Computed values

Formula & Symmetry & Method & Result & experiment \\
\hline
cubic NiP & Fm-3m & r2SCAN, quasi-harmonic to first order & mean linear thermal expansion at 300 K by r2SCAN 6.1 10⁻⁶/K; mean linear thermal expansion from 300 to 1000 K by r2SCAN 7.3 10⁻⁶/K; mean Grüneisen parameter at 300 K by r2SCAN 0.47; thermal pressure coefficient at 300 K by r2SCAN 1.08 MPa/K & - \\
monoclinic Y2WO6 & - & r2SCAN, quasi-harmonic to first order & mean linear thermal expansion at 300 K by r2SCAN 7.4 10⁻⁶/K; mean linear thermal expansion from 300 to 1000 K by r2SCAN 8.6 10⁻⁶/K; mean Grüneisen parameter at 300 K by r2SCAN 1.39; thermal pressure coefficient at 300 K by r2SCAN 3.52 MPa/K & - \\
tetragonal BeB2S4 & I-4 & r2SCAN, quasi-harmonic to first order & mean linear thermal expansion at 300 K by r2SCAN 6.0 10⁻⁶/K; mean linear thermal expansion from 300 to 1000 K by r2SCAN 8.0 10⁻⁶/K; mean Grüneisen parameter at 300 K by r2SCAN 0.83; thermal pressure coefficient at 300 K by r2SCAN 1.69 MPa/K; thermal expansion along a at 300 K by r2SCAN 7.3 10⁻⁶/K; thermal expansion along b at 300 K by r2SCAN 7.3 10⁻⁶/K & - \\
Hf2ZrO3 & P-62m & r2SCAN, quasi-harmonic to first order & mean linear thermal expansion at 300 K by r2SCAN 6.7 10⁻⁶/K; mean linear thermal expansion from 300 to 1000 K by r2SCAN 7.9 10⁻⁶/K; mean Grüneisen parameter at 300 K by r2SCAN 1.64; thermal pressure coefficient at 300 K by r2SCAN 4.37 MPa/K; thermal expansion along a at 300 K by r2SCAN 5.3 10⁻⁶/K; thermal expansion along b at 300 K by r2SCAN 5.3 10⁻⁶/K & - \\
MgZr(BO3)2 & R-3 & r2SCAN, quasi-harmonic to first order & mean linear thermal expansion at 300 K by r2SCAN 6.4 10⁻⁶/K; mean linear thermal expansion from 300 to 1000 K by r2SCAN 8.0 10⁻⁶/K; mean Grüneisen parameter at 300 K by r2SCAN 1.03; thermal pressure coefficient at 300 K by r2SCAN 2.69 MPa/K & - \\
monoclinic CaO2 & C2/c & r2SCAN, quasi-harmonic to first order & mean linear thermal expansion at 300 K by r2SCAN 12.2 10⁻⁶/K; mean linear thermal expansion from 300 to 1000 K by r2SCAN 13.8 10⁻⁶/K; mean Grüneisen parameter at 300 K by r2SCAN 1.34; thermal pressure coefficient at 300 K by r2SCAN 3.50 MPa/K & - \\
diamond cubic Si & Fd-3m & r2SCAN, quasi-harmonic to first order & mean linear thermal expansion at 300 K by r2SCAN 2.9 10⁻⁶/K; mean linear thermal expansion from 300 to 1000 K by r2SCAN 3.9 10⁻⁶/K; mean Grüneisen parameter at 300 K by r2SCAN 0.50; thermal pressure coefficient at 300 K by r2SCAN 0.82 MPa/K; thermal expansion along a at 300 K by r2SCAN 2.9 10⁻⁶/K; thermal expansion along b at 300 K by r2SCAN 2.9 10⁻⁶/K & linear thermal expansion coefficient = 2.5 10⁻⁶/K (diamond cubic, 298 K), Grüneisen parameter = 0.44 (298 K, heat capacity taken from Debye model, expansion and bulk modulus), linear thermal expansion coefficient = 2.6 10⁻⁶/K (300 K) \\
orthorhombic ZrSn3O8 & Pmn21 & r2SCAN, quasi-harmonic to first order & mean linear thermal expansion at 300 K by r2SCAN 3.4 10⁻⁶/K; mean linear thermal expansion from 300 to 1000 K by r2SCAN 4.6 10⁻⁶/K; mean Grüneisen parameter at 300 K by r2SCAN 0.80; thermal pressure coefficient at 300 K by r2SCAN 2.01 MPa/K & - \\
AlBS3 & P63 & r2SCAN, quasi-harmonic to first order & mean linear thermal expansion at 300 K by r2SCAN 6.0 10⁻⁶/K; mean linear thermal expansion from 300 to 1000 K by r2SCAN 7.1 10⁻⁶/K; mean Grüneisen parameter at 300 K by r2SCAN 0.26; thermal pressure coefficient at 300 K by r2SCAN 0.33 MPa/K & - \\
Hf3Ir4Al & P4/mmm & r2SCAN, quasi-harmonic to first order & mean linear thermal expansion at 300 K by r2SCAN 7.5 10⁻⁶/K; mean linear thermal expansion from 300 to 1000 K by r2SCAN 7.7 10⁻⁶/K; mean Grüneisen parameter at 300 K by r2SCAN 2.10; thermal pressure coefficient at 300 K by r2SCAN 5.11 MPa/K & - \\
orthorhombic TbReCo & Imma & r2SCAN, quasi-harmonic to first order & mean linear thermal expansion at 300 K by r2SCAN 8.2 10⁻⁶/K; mean linear thermal expansion from 300 to 1000 K by r2SCAN 8.5 10⁻⁶/K; mean Grüneisen parameter at 300 K by r2SCAN 1.47; thermal pressure coefficient at 300 K by r2SCAN 3.45 MPa/K & - \\
orthorhombic Zr2NbAl & Cmcm & r2SCAN, quasi-harmonic to first order & mean linear thermal expansion at 300 K by r2SCAN 8.1 10⁻⁶/K; mean linear thermal expansion from 300 to 1000 K by r2SCAN 8.8 10⁻⁶/K; mean Grüneisen parameter at 300 K by r2SCAN 1.41; thermal pressure coefficient at 300 K by r2SCAN 2.83 MPa/K & - \\